DFT results

WC gives ZrMoN2 (R-3, No. 148) a density of states within about 0.4 eV of the Fermi level of 0.311 states/eV per atom. EAM (force field) predicts that Ti4Mo3 (Cm, No. 8) has a volume of 16.6 Å³ per atom. DFT-LDA predicts that a free-standing 2D crystal of CaGe2As2 (R-3m, No. 166) (2L) has an ionization potential of 4.10 eV. In experiments on undoped AgAlTe2 (I-42d), the band gap is 2.35 eV. DFT (PBEsol) predicts that the point defect Ga_Al in chalcopyrite AgAlTe2 (on 1 of 8 sublattice sites) has a computed widest gap near the Fermi level of 0.944 eV and a computed gap between filled and empty levels of 0.944 eV. DFT (PBEsol) gives CoPt4Zn (P4/mmm, No. 123) a transverse speed of sound in a polycrystal of 2.295 km/s and an elastic Debye temperature of 318.1 K. r2SCAN meta-GGA gives the point defect Si_Bi in InBi (P4/nmm, No. 129) (12.5% Si doping) (remark: doubtful: it relaxed to a cell whose proportions differ from the given one's by over 8%) a density of states within about 0.4 eV of the Fermi level of 0.397 states/eV per atom. SevenNet-0 (machine-learned potential) predicts that the neutral point defect C_i in Pt3Au2 (P-3m1, No. 164) (supercell size: 35 atoms, chemical potential limit: Au-rich) has a formation energy of 1.42 eV. vdW-DF-cx gives Rh2Co3Ni (P3m1) a net magnetic moment of 1.00 μB per atom.